According to DFT-LDA, ZnHgSeTe (Pmm2, No. 25) (+4.5% isotropic strain within the (001) plane) has a mean atomic volume of 28.2 Å^3/atom.
As measured, unstrained SiO2 (P3221) has a volume of 12.55 Å³/atom (diffraction). At the non-SCC DFTB (tight binding) level, quartz (SiO2) (P3221, No. 154) (+0.5% isotropic strain within the (0001) plane) shows a mean atomic volume of 12.4 Å^3/atom.
According to PET-OMat-S (machine-learned potential), intermetallic AuAg2Pd3 (Amm2, No. 38) has a mean atomic volume of 16.5 Å^3/atom.
At the SevenNet-0 (machine-learned potential) level, Fe2Co3Pt7Cu2 (P4mm) shows a mean atomic volume of 13.7 Å^3/atom.